Compound & Symmetry & Case & Functional & Remark & Result & measured \\
\hline
SnSi5 & Cmc2_1, No. 36 & neutral Si_{Sn}, 36-atom simulation cell & OFR2 & - & electronic density of states near the Fermi level (within about 0.4 eV) 0.052 states/eV per atom & - \\
Ti2AlC MAX phase & - & Pb_{Al}, 25% Pb doping & DFT-PBEsol & - & electronic density of states near the Fermi level (within about 0.4 eV) 0.394 states/eV per atom & - \\
Ru2Al3 & I4/mmm, No. 139 & As_{Al} (next to 6 Al and 8 Ru), 3.7% As doping & SCAN+rVV10 & - & electronic density of states near the Fermi level (within about 0.4 eV) 0.251 states/eV per atom & - \\
TiIrAl5 & P4/mmm, No. 123 & Ag_{Ir}, sublattice concentration 1/4 & DFT-r2SCAN & - & electronic density of states near the Fermi level (within about 0.4 eV) 0.427 states/eV per atom & - \\
Ti2Ru3Ga & P-3m1 & neutral Ti-on-Ga antisite, 36-atom cell & DFT-HSE06 & - & electronic density of states near the Fermi level (within about 0.4 eV) 0.363 states/eV per atom & - \\
AuCu4Zn4 & I4/mmm & Hg substituting for Zn, 1 in 12 & r²SCAN+SOC & - & electronic density of states near the Fermi level (within about 0.4 eV) 0.280 states/eV per atom & - \\
SrPt3Si2 & P6_3/mmc, No. 194 & Co_{Pt} (7-fold site), sublattice concentration 1/18 & DFT-PBEsol & doubtful & electronic density of states near the Fermi level (within about 0.4 eV) 0.441 states/eV per atom & - \\
Ir2Pt6GeSi7 & Pm, No. 6 & neutral V_{Pt} (site 3 of 6), 32-atom simulation cell & DFT-r2SCAN & - & electronic density of states near the Fermi level (within about 0.4 eV) 0.190 states/eV per atom & - \\
V6RhPt & Pm-3 & Fe substituting for Rh, 1 in 4 & vdW-DF-cx & - & electronic density of states near the Fermi level (within about 0.4 eV) 1.111 states/eV per atom & - \\
TiSn3S7Te & P3m1 & - & r²SCAN+D3(BJ) & - & electronic density of states near the Fermi level (within about 0.4 eV) 0.272 states/eV per atom & - \\
Ag5Bi2O6 & P-31m & Mn substituting for Ag (3-fold site), 1 in 15 & DFT-PBEsol & - & electronic density of states near the Fermi level (within about 0.4 eV) 0.150 states/eV per atom; spin polarization near the Fermi level -10.91 %; net spin magnetic moment per cell 2.992 μ_B & - \\
ScCoPdAl & F-43m & - & DFT-r2SCAN & - & electronic density of states near the Fermi level (within about 0.4 eV) 0.310 states/eV per atom; spin polarization near the Fermi level 51.53 %; largest on-site spin moment 1.381 μ_B & - \\
MgPdGa & P-6m2, No. 187 & - & DFT-HSE06 & doubtful & electronic density of states near the Fermi level (within about 0.4 eV) 0.267 states/eV per atom & - \\
YCuAl2 & C2/m, No. 12 & neutral V_{Cu} (site 2 of 2), 36-atom simulation cell & r²SCAN+SOC & - & electronic density of states near the Fermi level (within about 0.4 eV) 0.512 states/eV per atom & - \\
Ti6FeGe2 & P-62m & neutral Fe-on-Ge antisite, 27-atom cell & DFT-PBEsol & - & electronic density of states near the Fermi level (within about 0.4 eV) 1.155 states/eV per atom; spin polarization near the Fermi level 1.99 %; net spin magnetic moment per cell 1.075 μ_B; largest on-site spin moment 1.102 μ_B & - \\
MnFe2Pt & I4/mmm, No. 139 & Al_{Fe}, sublattice concentration 1/18 & DFT-PBEsol & not the ground state & electronic density of states near the Fermi level (within about 0.4 eV) 1.115 states/eV per atom; spin polarization near the Fermi level -0.61 %; net spin magnetic moment per cell 73.79 μ_B; largest on-site spin moment 3.111 μ_B & - \\
NiCo & P2/m, No. 10 & - & r²SCAN+rVV10 & - & electronic density of states near the Fermi level (within about 0.4 eV) 0.971 states/eV per atom; spin polarization near the Fermi level -72.46 %; largest on-site spin moment 1.965 μ_B & NiCo (alloy, Fm-3m): ordered moment 1.8 μB (for Co, neutron diffuse scattering) \\
Ti3Hf2C2N3 & R-3m, No. 166 & neutral V_{C}, 40-atom simulation cell & HSE12s & - & electronic density of states near the Fermi level (within about 0.4 eV) 0.271 states/eV per atom & - \\
Fe4CoGa & P4/mmm, No. 123 & Sn_{Ga}, sublattice concentration 1/4 & DFT-PBEsol & - & electronic density of states near the Fermi level (within about 0.4 eV) 0.980 states/eV per atom; spin polarization near the Fermi level -15.62 %; net spin magnetic moment per cell 40.15 μ_B; largest on-site spin moment 2.644 μ_B & - \\
Fe4Pt5Ni & P4/mmm, No. 123 & - & DFT-HSE06 & - & electronic density of states near the Fermi level (within about 0.4 eV) 0.415 states/eV per atom; spin polarization near the Fermi level -49.46 %; largest on-site spin moment 3.531 μ_B & - \\
Nb3Si2 & P4/mbm, No. 127 & Ge_{Si}, sublattice concentration 1/12 & DFT (LDA) & - & electronic density of states near the Fermi level (within about 0.4 eV) 0.603 states/eV per atom & - \\
SrLaRu2Ge2 & P4mm & - & DFT (LDA) & - & electronic density of states near the Fermi level (within about 0.4 eV) 0.658 states/eV per atom & - \\
TaNb2N3 & P-3m1, No. 164 & P_{N} (site 4 of 4), sublattice concentration 1/24 & DFT-r2SCAN & - & electronic density of states near the Fermi level (within about 0.4 eV) 0.201 states/eV per atom & - \\
Ti2MoSi2 & P4/mbm & W substituting for Mo, 1 in 6 & r²SCAN+rVV10 & - & electronic density of states near the Fermi level (within about 0.4 eV) 0.444 states/eV per atom & - \\